First-principles data

* HfHg3S2Cl6 in P2_1/c, monoclinic: r2SCAN+rVV10 average volume per atom 26 Å^3/atom
* GaZn2Ca8 in Cm, monoclinic: r²SCAN average volume per atom 34 Å^3/atom
* C9H6N2O5 in P-1, triclinic: r2SCAN+rVV10 average volume per atom 10 Å^3/atom [experiment: volume = 10.42 Å³/atom (293 K, diffraction)]
* IrCaGe3 in I4mm, tetragonal: r²SCAN average volume per atom 19 Å^3/atom
* HfGdN2 in R-3m, rhombohedral: r²SCAN average volume per atom 13 Å^3/atom
* Sn2Ag9Sr in R-3m, rhombohedral: r²SCAN average volume per atom 21 Å^3/atom
* YRhInAl4 in P4/mmm: r²SCAN average volume per atom 19 Å^3/atom
* L10 InMg: r²SCAN average volume per atom 23 Å^3/atom [experiment: volume = 23.03 Å³/atom (diffraction)]
* Zn3Cu4Pt in Pmma, orthorhombic: r²SCAN average volume per atom 13 Å^3/atom
* Pt9Ni2Mn in P4/mmm, tetragonal: r²SCAN average volume per atom 15 Å^3/atom
* MgCaF4 in C2/c, monoclinic: r²SCAN average volume per atom 12 Å^3/atom
* C9H16N2O3 in P-1: r2SCAN+rVV10 average volume per atom 8 Å^3/atom
* Al2Ag5 in P-1, triclinic: r²SCAN average volume per atom 17 Å^3/atom
* Ni14MnGe in P4/mmm, tetragonal: r²SCAN average volume per atom 11 Å^3/atom
* Gd3Si2O6Cl5 in C2/m, monoclinic: r²SCAN average volume per atom 20 Å^3/atom
* alpha-gadolinium dicarbide: r²SCAN average volume per atom 14 Å^3/atom
* La3Ru4P4 in Immm: r²SCAN average volume per atom 19 Å^3/atom
* CuPd2Nb in I4/mmm, tetragonal: r²SCAN average volume per atom 15 Å^3/atom
* Au3RhSr2Ge4 in P-4m2, tetragonal: r²SCAN average volume per atom 21 Å^3/atom
* IrCr2B2 in Pnnm, orthorhombic: r²SCAN average volume per atom 10 Å^3/atom
* InFrO2 in I-42d, tetragonal: r²SCAN average volume per atom 22 Å^3/atom
* Zn6Pu2Pa in R-3m, rhombohedral: r²SCAN average volume per atom 19 Å^3/atom
* PdMnAg2Cl6 in R3, rhombohedral: r2SCAN+U average volume per atom 22 Å^3/atom
* Ti9Te16 in P2/m, monoclinic: r2SCAN+rVV10 average volume per atom 26 Å^3/atom
* In2Ag5Sr in Immm, orthorhombic: r²SCAN average volume per atom 23 Å^3/atom
* Mg3ZrTi2N6 in C2/m: r²SCAN average volume per atom 10 Å^3/atom
* Sn3PtLa3 in C2/m, monoclinic: r²SCAN average volume per atom 29 Å^3/atom
* EuBiV2O8 in I-4m2: r²SCAN average volume per atom 14 Å^3/atom
* vistepite (SnMn4H2Si4B2O18): r2SCAN+U average volume per atom 11 Å^3/atom [experiment: volume = 10.94 Å³/atom (diffraction)]
* Fe4Ti4Si7 in I4/mmm, tetragonal: r²SCAN average volume per atom 13 Å^3/atom
* Pt2La2Te in P4/mbm, tetragonal: r2SCAN+rVV10 average volume per atom 25 Å^3/atom
* SnAuTl2I6 in R3, rhombohedral: r2SCAN+rVV10 average volume per atom 39 Å^3/atom